With PBEsol, harmonic, we obtain for NaAgBi2S4 (sodium silver bismuth sulfide) (P2/m) (element: Ag) a lowest optical phonon at Γ (negative if imaginary) by PBEsol of 42 cm⁻¹, a highest phonon at Γ without the LO shift by PBEsol of 265 cm⁻¹, a lowest phonon among the waves that double the cell (negative if imaginary) by PBEsol of -40 cm⁻¹, a most imaginary phonon (negative, or 0 if there is none) by PBEsol of -40 cm⁻¹ and a top of the phonon spectrum by PBEsol of 271 cm⁻¹.
With PBEsol, harmonic, we obtain for the Ni-In compound Ni2In3 (P-3m1) a lowest optical phonon at Γ (negative if imaginary) by PBEsol of 111 cm⁻¹, a highest phonon at Γ without the LO shift by PBEsol of 216 cm⁻¹, a lowest phonon among the waves that double the cell (negative if imaginary) by PBEsol of 65 cm⁻¹, a most imaginary phonon (negative, or 0 if there is none) by PBEsol of 0 cm⁻¹, a top of the phonon spectrum by PBEsol of 226 cm⁻¹ and a mean phonon frequency by PBEsol of 138 cm⁻¹.
With PBEsol, harmonic, we obtain for Ca4Rh6TlP6 (calcium rhodium thallium phosphide) (Im-3m) a lowest optical phonon at Γ (negative if imaginary) by PBEsol of 59 cm⁻¹, a highest phonon at Γ without the LO shift by PBEsol of 379 cm⁻¹, a lowest phonon among the waves that double the cell (negative if imaginary) by PBEsol of 53 cm⁻¹, a most imaginary phonon (negative, or 0 if there is none) by PBEsol of 0 cm⁻¹, a top of the phonon spectrum by PBEsol of 379 cm⁻¹ and a mean phonon frequency by PBEsol of 207 cm⁻¹.
Calculations on TiPd3Zn2H (P4/mmm) with PBEsol, harmonic yield a lowest optical phonon at Γ (negative if imaginary) by PBEsol of 82 cm⁻¹, a highest phonon at Γ without the LO shift by PBEsol of 1052 cm⁻¹, a lowest phonon among the waves that double the cell (negative if imaginary) by PBEsol of 45 cm⁻¹, a most imaginary phonon (negative, or 0 if there is none) by PBEsol of 0 cm⁻¹, a top of the phonon spectrum by PBEsol of 1131 cm⁻¹ and a mean phonon frequency by PBEsol of 268 cm⁻¹.
With PBEsol, harmonic, we obtain for InVO4 (Cmcm) a lowest optical phonon at Γ (negative if imaginary) by PBEsol of 102 cm⁻¹, a highest phonon at Γ without the LO shift by PBEsol of 928 cm⁻¹, a lowest phonon among the waves that double the cell (negative if imaginary) by PBEsol of 63 cm⁻¹, a most imaginary phonon (negative, or 0 if there is none) by PBEsol of 0 cm⁻¹, a top of the phonon spectrum by PBEsol of 991 cm⁻¹ and a mean phonon frequency by PBEsol of 384 cm⁻¹. When it is measured, the highest zone-centre phonon is 918 cm⁻¹ (Raman).
With PBEsol, harmonic, we obtain for LiIrSb (lithium iridium antimonide) (P4/nmm) (element: Sb) a lowest optical phonon at Γ (negative if imaginary) by PBEsol of 88 cm⁻¹, a highest phonon at Γ without the LO shift by PBEsol of 349 cm⁻¹, a lowest phonon among the waves that double the cell (negative if imaginary) by PBEsol of 13 cm⁻¹, a most imaginary phonon (negative, or 0 if there is none) by PBEsol of 0 cm⁻¹, a top of the phonon spectrum by PBEsol of 349 cm⁻¹ and a mean phonon frequency by PBEsol of 197 cm⁻¹.
Calculations on O6 Pb2 Te1 Zn1 (R3) (element: Te) with PBEsol, harmonic yield a lowest optical phonon at Γ (negative if imaginary) by PBEsol of 56 cm⁻¹, a highest phonon at Γ without the LO shift by PBEsol of 678 cm⁻¹, a lowest phonon among the waves that double the cell (negative if imaginary) by PBEsol of 41 cm⁻¹, a most imaginary phonon (negative, or 0 if there is none) by PBEsol of 0 cm⁻¹, a top of the phonon spectrum by PBEsol of 684 cm⁻¹ and a mean phonon frequency by PBEsol of 271 cm⁻¹.
Calculations on YAl2Ge2 (yttrium aluminum germanide) (P-3m1) (element: Ge) with PBEsol, harmonic yield a lowest optical phonon at Γ (negative if imaginary) by PBEsol of 112 cm⁻¹, a highest phonon at Γ without the LO shift by PBEsol of 304 cm⁻¹, a lowest phonon among the waves that double the cell (negative if imaginary) by PBEsol of 66 cm⁻¹, a most imaginary phonon (negative, or 0 if there is none) by PBEsol of 0 cm⁻¹, a top of the phonon spectrum by PBEsol of 315 cm⁻¹ and a mean phonon frequency by PBEsol of 191 cm⁻¹.
Calculations on Cs2TlIrBr6 (cesium thallium iridium bromide) (Fm-3m) (element: Cs) with PBEsol, harmonic yield a lowest optical phonon at Γ (negative if imaginary) by PBEsol of 12 cm⁻¹, a highest phonon at Γ without the LO shift by PBEsol of 212 cm⁻¹, a lowest phonon among the waves that double the cell (negative if imaginary) by PBEsol of 13 cm⁻¹, a most imaginary phonon (negative, or 0 if there is none) by PBEsol of 0 cm⁻¹, a top of the phonon spectrum by PBEsol of 226 cm⁻¹ and a mean phonon frequency by PBEsol of 85 cm⁻¹.
Calculations on Y3Ni2Ru4Sn5 (Immm) with PBEsol, harmonic yield a lowest optical phonon at Γ (negative if imaginary) by PBEsol of -5 cm⁻¹, a highest phonon at Γ without the LO shift by PBEsol of 269 cm⁻¹, a lowest phonon among the waves that double the cell (negative if imaginary) by PBEsol of -44 cm⁻¹, a most imaginary phonon (negative, or 0 if there is none) by PBEsol of -44 cm⁻¹ and a top of the phonon spectrum by PBEsol of 275 cm⁻¹.
Calculations on SnIr2Se2S (Pm) (element: Sn) with PBEsol, harmonic yield a lowest optical phonon at Γ (negative if imaginary) by PBEsol of 93 cm⁻¹, a highest phonon at Γ without the LO shift by PBEsol of 335 cm⁻¹, a lowest phonon among the waves that double the cell (negative if imaginary) by PBEsol of 57 cm⁻¹, a most imaginary phonon (negative, or 0 if there is none) by PBEsol of 0 cm⁻¹, a top of the phonon spectrum by PBEsol of 341 cm⁻¹ and a mean phonon frequency by PBEsol of 189 cm⁻¹.
Calculations on ordered Cd0.5Zn0.5Te (R3m) with PBEsol, harmonic yield a lowest optical phonon at Γ (negative if imaginary) by PBEsol of 34 cm⁻¹, a highest phonon at Γ without the LO shift by PBEsol of 175 cm⁻¹, a lowest phonon among the waves that double the cell (negative if imaginary) by PBEsol of 26 cm⁻¹, a most imaginary phonon (negative, or 0 if there is none) by PBEsol of 0 cm⁻¹, a top of the phonon spectrum by PBEsol of 191 cm⁻¹ and a mean phonon frequency by PBEsol of 112 cm⁻¹.
With PBEsol, harmonic, we obtain for TaPtSi (tantalum platinum silicide) (Pnma) (element: Pt) a lowest optical phonon at Γ (negative if imaginary) by PBEsol of 68 cm⁻¹, a highest phonon at Γ without the LO shift by PBEsol of 433 cm⁻¹, a lowest phonon among the waves that double the cell (negative if imaginary) by PBEsol of 46 cm⁻¹, a most imaginary phonon (negative, or 0 if there is none) by PBEsol of 0 cm⁻¹, a top of the phonon spectrum by PBEsol of 433 cm⁻¹ and a mean phonon frequency by PBEsol of 198 cm⁻¹.
With PBEsol, harmonic, we obtain for NaMgAlF6 (sodium magnesium aluminum fluoride) (Imma) a lowest optical phonon at Γ (negative if imaginary) by PBEsol of 56 cm⁻¹, a highest phonon at Γ without the LO shift by PBEsol of 636 cm⁻¹, a lowest phonon among the waves that double the cell (negative if imaginary) by PBEsol of 23 cm⁻¹, a most imaginary phonon (negative, or 0 if there is none) by PBEsol of 0 cm⁻¹, a top of the phonon spectrum by PBEsol of 709 cm⁻¹ and a mean phonon frequency by PBEsol of 312 cm⁻¹.
Calculations on Li3YSb2 (P-3m1) (element: Sb) with PBEsol, harmonic yield a lowest optical phonon at Γ (negative if imaginary) by PBEsol of 95 cm⁻¹, a highest phonon at Γ without the LO shift by PBEsol of 403 cm⁻¹, a lowest phonon among the waves that double the cell (negative if imaginary) by PBEsol of 49 cm⁻¹, a most imaginary phonon (negative, or 0 if there is none) by PBEsol of 0 cm⁻¹, a top of the phonon spectrum by PBEsol of 415 cm⁻¹ and a mean phonon frequency by PBEsol of 211 cm⁻¹.
With PBEsol, harmonic, we obtain for B1 C1 Mg1 (P63/mmc) a lowest optical phonon at Γ (negative if imaginary) by PBEsol of 135 cm⁻¹, a highest phonon at Γ without the LO shift by PBEsol of 1054 cm⁻¹, a lowest phonon among the waves that double the cell (negative if imaginary) by PBEsol of 84 cm⁻¹, a most imaginary phonon (negative, or 0 if there is none) by PBEsol of -216 cm⁻¹ and a top of the phonon spectrum by PBEsol of 1054 cm⁻¹.